Calculated properties

When an ultrathin sheet of 1T-TaS2 (3-layer slab) is calculated with r2SCAN+D3(BJ), the mean density of states in a window of roughly ±0.2 eV centred on EF is 0.517 states/eV per atom.

We ran PBE on a slab cut parallel to the (001) plane of TaC (about 9 Å thick, with niobium in place of the outermost tantalum) and found that its mean density of states in a window of roughly ±0.2 eV centred on EF is 0.411 states/eV per atom.

When RuTeSe (P213) is calculated with WC, the computed band gap is 0.17 eV.

When the (10-10) surface of ScGaN2 (R-3m) (5.4 Å film) is calculated with HSE06, the computed direct band gap is 1.785 eV.

When BiCrO3 (monoclinic distorted perovskite, C2/c) is measured, the ordered moment is 2.55 μB (powder, for Cr, neutron diffraction). We ran PBE+U on BiCrO3 (R32) and found that its maximum atom-resolved spin moment is 2.983 μB.

When the TaW(0 1 0) surface (P2/m) (t_film = 20.4 Å) is calculated with PET-OMat-S (machine-learned potential), the γ_surf is 2.69 J/m2.

When neutral antisite P on the Sb sublattice (P(Sb)) in GaAlPSb (Cm) (biaxially strained by -1.5% in the (10-10) plane (ordered-cell indices), supercell of 36 atoms, chemical potentials of the pure elements) is calculated with r²SCAN, the ΔEf is -1.01 eV.

We ran PBE on Ti2N2O (Cc) and found that its θD^el is 697.4 K.

We ran PBEsol+D3(BJ) on an ultrathin sheet of BeCl2 (P-3m1) (2-layer slab) and found that its energy of cleavage is 0.31 J/m2.

When the MgZnTe2(11-20) surface (P3m1) (t_film = 4.4 Å) is calculated with HSE06@PBE, the VBM depth below vacuum is 6.32 eV.

We ran PBEsol on Cs2PbSnCl6 (P4/m) and found that its enthalpy of formation is -1.52 eV/atom.

We ran HSE06@PBE on neutral antisite C on the Si sublattice (C(Si)) (site 5 of 7) in SnSi7C8 (Pm) (supercell size: 32 atoms) and found that its computed largest energy gap near the Fermi level is 2.350 eV and its computed ε(lowest unoccupied) − ε(highest occupied) is 2.350 eV.

We ran SevenNet-0 (machine-learned potential) on the (11-20) surface of AuAg (R-3m) (5.8 Å film) and found that its γ_surf is 0.88 J/m2.

We ran PBE on a neutral Ba vacancy (site 2 of 4) in Ba3SSe2 (P-6m2) (36-atom cell, from the pure elements) and found that its ΔEf is 6.42 eV.

When Ti3TaNb2C6 (P2/m) is calculated with r²SCAN, the mean density of states in a window of roughly ±0.4 eV centred on EF is 0.281 states/eV per atom and the mixing energy relative to TiTaC2 and TiNbC2 in the P2/m structure is 0.098 meV per atom.

In the lab, Si3N4 (amorphous) shows a band gap of 5.0 eV (298 K). When willemite-II Si3N4 is calculated with B3LYP, the computed largest energy gap near the Fermi level is 6.000 eV and the computed ε(lowest unoccupied) − ε(highest occupied) is 6.000 eV.

When Cs4LiFeBr8 (P4/mmm) is calculated with PBEsol (remark: doubtful: the moment doesn't fit the electron count, so bands are partly filled on this k-mesh), the maximum atom-resolved spin moment is 2.516 μB.

We ran r²SCAN on a substitutional Ta impurity at the Nb site (Ta(Nb)) in B1 NbC (substituted fraction x = 1/16) and found that its a-axis length is 4.480 Å, its mean dopant-site bond length (CN = 6) is 2.226 Å and its change in average atomic volume is -0.047 %.

When In3AlP4 (alloy, P63mc) is measured, the band gap is 2.05 eV (nanostructure, 300 K, cathodoluminescence). When In3AlP4 (Cm) is calculated with HSE06@PBE, the computed band gap is 1.65 eV.

When the TiMo(0 1 0) surface (Cmmm) (t_film = 14.0 Å) is calculated with PBEsol (remark: doubtful: it includes the strain energy of another functional's geometry), the γ_surf is 2.51 J/m2.

When the In3As2Sb(1 0 0) surface (I-4m2) (t_film = 4.4 Å) is calculated with r²SCAN, the mean nearest-neighbour distance is 2.632 Å, the slab thickness d between the centres of the outermost atoms is 3.635 Å and the minimum distance between any two atoms is 2.584 Å.

When the Heusler FeCo2In(1 1 0) surface (Fm-3m) (t_film = 8.3 Å) is calculated with PBE, the computed band gap is 0.00 eV.

When a neutral native Ti interstitial (Ti(i)) in fcc Ti (vs. pure elements, 36 atoms/cell) is calculated with MEAM (force field), the ΔEf is 2.48 eV.

When an ultrathin sheet of TiSnSe4 (C2/m) (3-layer slab) is calculated with PBE+D3(BJ), the mean density of states in a window of roughly ±0.2 eV centred on EF is 0.252 states/eV per atom.

When a sheet of LiOH (P4/nmm) (2 layers) is calculated with LDA, the electron affinity (EA) is 1.21 eV.

We ran LDA on CoB (Pnma) (remark: doubtful: it includes the strain energy of another functional's geometry) and found that its enthalpy of formation is -0.52 eV/atom.

In experiments on Si (Fd-3m), the volume is 20.02 Å³/atom (diffraction). When diamond cubic Si (Fd-3m) is calculated with PBE, the atomic volume is 20.4 Å³/atom.

We ran PBE on the Ba2AgAuBi2(11-20) surface (P-6m2) (t_film = 7.5 Å) and found that its E_vac − EF is 3.56 eV.

When a substitutional Si impurity at the N site (Si(N)) (next to 1 In, 2 Sc and 3 Y) in Y2ScInN4 (I-4m2) (substituted fraction x = 1/16) is calculated with MACE-MPA-0+D3(BJ) (machine-learned potential), the substitution energy E_sub is 4.73 eV.

When a neutral As vacancy defect (v(As)) (site 3 of 6) in ScBAs2 (Cm) (vs. pure elements, 36 atoms/cell) is calculated with r²SCAN (remark: doubtful: it includes the strain energy of another functional's geometry), the ΔEf is 4.01 eV.

We ran LDA on a sheet of SnGeSeTe (Pmc21) (2 layers) and found that its computed band gap is 0.69 eV.

When the Ga5As4Sb(1 0 0) surface (Imm2) (t_film = 8.2 Å) is calculated with PBE, the VBM depth below vacuum is 4.80 eV.